Simulation summary

HSE predicts that tetragonal LuMo₅ [P4/mmm] (-0.5% [100] uniaxial strain) has a mean atomic volume of 16.8 A^3/atom.
PET-OMAD-S (machine-learned potential) predicts that monoclinic CdMg₄S₆Zn [C2/m] (at 20 GPa) has a mean atomic volume of 14.7 A^3/atom.
HSE06+D3(BJ) predicts that monoclinic Ge₅P₆Si [Cm] has a mean atomic volume of 20.4 A^3/atom.
PET-OMAD-S (machine-learned potential) gives tetragonal As₂Ga₄PSb [P4̄2m] a mean atomic volume of 23.4 A^3/atom.
rVV10 predicts that rhombohedral GeSbTe₃ [R3m] (-0.8% [11̄00] uniaxial strain) has a mean atomic volume of 31.8 A^3/atom.
GGA-PBEsol gives Ba2GeSe4 [Ama2] a mean atomic volume of 31.3 A^3/atom. In the lab, Ba2GeSe4 (P21/m) shows a volume of 30.72 Å³/atom (diffraction).
SCAN+rVV10 gives monoclinic calcium dicarbide-II a mean atomic volume of 15.9 A^3/atom. Experimentally, CaC2 (P-1) has a volume of 16.32 Å³/atom (diffraction).
r²SCAN+rVV10 predicts that FrAuS [Cmcm] has a mean atomic volume of 37.4 A^3/atom.
HSE12 gives monoclinic NiTe₄V₂ [C2/m] a mean atomic volume of 20.7 A^3/atom.
AM05 predicts that orthorhombic NiPSc₂ [Amm2] has a mean atomic volume of 16.3 A^3/atom.
GGA-PBEsol predicts that PdAg5 [Cmmm] (+1.6% biaxial strain in the (100) plane) has a mean atomic volume of 16.4 A^3/atom.
r²SCAN predicts that monoclinic O₂SSeSnSr₂ [Cm] (biaxial ε∥ = +0.5%, (100) plane) has a mean atomic volume of 20.9 A^3/atom.
r²SCAN+rVV10 predicts that tetragonal SnTi₂Zn [P4/mmm] has a mean atomic volume of 16.9 A^3/atom.
GGA-PBEsol predicts that rhombohedral AsBi₄Ga₂In₃ [R3m] has a mean atomic volume of 33.4 A^3/atom.
LDA predicts that Cu2ZnSiSe4 [I-42m] has a mean atomic volume of 20.1 A^3/atom.
PET-OMat-S (machine-learned potential) predicts that Sr2CaO3 [P-3m1] (+0.5% biaxial strain in the (0001) plane) has a mean atomic volume of 16.6 A^3/atom.